Calculated properties

At the PBE0 level, YGaAl₃N₅ in #44 shows a calculated smallest valence-to-conduction band gap at the same k-point of 4.015 eV.

According to DFT-HSE06, Ba₃In₂WO₉ in #164 has a calculated smallest valence-to-conduction band gap at the same k-point of 3.893 eV.

At the AM05 level, Al₈NP₇ in #115 (at a pressure of 6 GPa) shows a calculated smallest valence-to-conduction band gap at the same k-point of 0.775 eV.

According to DFT-HSE06, wurtzite AlAs in P63mc (+2.4% uniaxial strain along [0001]) has a calculated smallest valence-to-conduction band gap at the same k-point of 2.568 eV. Measurements on unstrained AlAs (F-43m) find a smallest direct gap of 3.02 eV.

According to BLYP+U, Zn2GaAl3O8 in R-3m has a calculated smallest valence-to-conduction band gap at the same k-point of 4.151 eV.

According to DD-r2SCANH, RbMgCl₃ (rubidium magnesium trichloride) in #221 (+0.5% isotropic strain within the (110) plane) has a calculated smallest valence-to-conduction band gap at the same k-point of 8.243 eV.

At the DFT-r2SCAN level, AgSiAs in #160 shows a calculated smallest valence-to-conduction band gap at the same k-point of 1.487 eV.

At the TPSS level, YAlI₄ in #12 (cell parameters taken from YGaI₄) shows a calculated smallest valence-to-conduction band gap at the same k-point of 0.503 eV.

At the DFT-HSE06 level, MgO2 in Cmcm shows a calculated smallest valence-to-conduction band gap at the same k-point of 4.944 eV. When MgO2 (Pa-3) is measured, the optical gap is 4.41 eV (nanostructure, UV-Vis absorption).

According to DFT (LDA), InCu3S2 in C2/m has a calculated smallest valence-to-conduction band gap at the same k-point of 0.375 eV.

At the DFT-HSE06 level, TlNbO₃ (thallium metaniobate) in #99 shows a calculated smallest valence-to-conduction band gap at the same k-point of 3.614 eV.

At the DFT-PBEsol level, AgCuAl2O4 in P-6m2 shows a calculated smallest valence-to-conduction band gap at the same k-point of 2.030 eV.

At the DFT-HSE06 level, Li₂NbBiO₆ in #148 shows a calculated smallest valence-to-conduction band gap at the same k-point of 3.312 eV.

According to DFT-HSE06, Mg5ZnO6 in P4/mmm (+2% biaxial strain in the (001) plane) has a calculated smallest valence-to-conduction band gap at the same k-point of 5.357 eV.

According to MS2, ordered Ga₀.₅Al₀.₅As in #11 has a calculated smallest valence-to-conduction band gap at the same k-point of 0.673 eV.

According to HISS+SOC, PbHg₂ZnS₄ in #160 has a calculated smallest valence-to-conduction band gap at the same k-point of 1.581 eV.

According to DFT-HSE06, NaInSnF₆ in #149 (+0.5% isotropic strain within the (0001) plane) has a calculated smallest valence-to-conduction band gap at the same k-point of 4.643 eV, a strain energy per atom of 0.128 meV per atom and a mean in-plane stress (negative in compression) of 0.218 GPa.

According to GW (G₀W₀@r2SCAN), InGaS₂Se in #36 (uniaxial strain ε = -0.75% along [010]) has a calculated smallest valence-to-conduction band gap at the same k-point of 2.694 eV.

According to DFT-HSE06, MgZn3O4 in Cmmm has a calculated smallest valence-to-conduction band gap at the same k-point of 3.124 eV. Experiment gives MgZn3O4 (alloy, P63mc) a band gap of 3.83 eV (film, optical absorption).

According to HISS, AgH₃N₃C₃O₃Cl in #160 has a calculated smallest valence-to-conduction band gap at the same k-point of 6.403 eV.

According to DFT-HSE06, Sc2InGa2N5 in C2/m (on the lattice of Sc2InAl2N5) has a calculated smallest valence-to-conduction band gap at the same k-point of 3.296 eV.

At the M06-SX level, MgCdSSe in #156 (at a pressure of 2 GPa) shows a calculated smallest valence-to-conduction band gap at the same k-point of 2.407 eV.

At the DFT-HSE06 level, MgCd₂Zn₅S₈ in #156 (cell parameters taken from MgCd₂Zn₅Se₈) shows a calculated smallest valence-to-conduction band gap at the same k-point of 2.341 eV.

At the DFT-HSE06 level, Al₃BN₄ in #160 shows a calculated smallest valence-to-conduction band gap at the same k-point of 5.092 eV.